Computed values

r2SCAN+D4 predicts that 1T-MoS$_{2}$ has an incompressibility of 49 GPa. When MoS2 (P63/mmc) is measured, the bulk modulus is 53.4 GPa (powder, energy-dispersive synchrotron XRD in a diamond anvil cell).
DFT (r2SCAN) gives PaN (space group Fm-3m) an incompressibility of 234 GPa.
r2SCAN+rVV10 predicts that RbAu$_{3}$Se$_{2}$ (space group #164) has an incompressibility of 21 GPa.
r2SCAN+rVV10 gives Tl2SeO4 (space group Pnma) an incompressibility of 33 GPa.